rMGGAC predicts that Y2CN2O2 in P63/mmc (+0.75% strain applied along the [0001] axis) has a calculated electronic band gap of 4.7 eV.
HSEsol predicts that CdAu5 in P-62m has a calculated electronic band gap of 0.0 eV.
In experiments on KMgBi (P4/nmm), the band gap is 0.02 eV (single crystal, 5.2 K, scanning tunnelling spectroscopy). QSGW gives KMgBi in P4/nmm a calculated electronic band gap of 1.3 eV.
HSE06 gives Pt4Rh3Ru in P4/mmm a calculated electronic band gap of 0.0 eV.
In experiments on unstrained TiS2 (P-3m1), the band gap is 0.2 eV (approximate, degenerate semiconductor). LDA gives TiS2 in P63mc (+2.4% biaxial strain in the (0001) plane, other dimensions held) a calculated electronic band gap of 0.0 eV.
HSE06 gives GeSi3 in Pmmn a calculated electronic band gap of 1.1 eV.
HSE06 gives NiRuSrSi2 in I-4m2 a calculated electronic band gap of 0.0 eV.
optB86b-vdW gives ordered CaMgSn0.25Ge0.75 in I4mm (remark: doubtful: the gap is so narrow that the bands may be crossed or inverted) a calculated electronic band gap of 0.0 eV.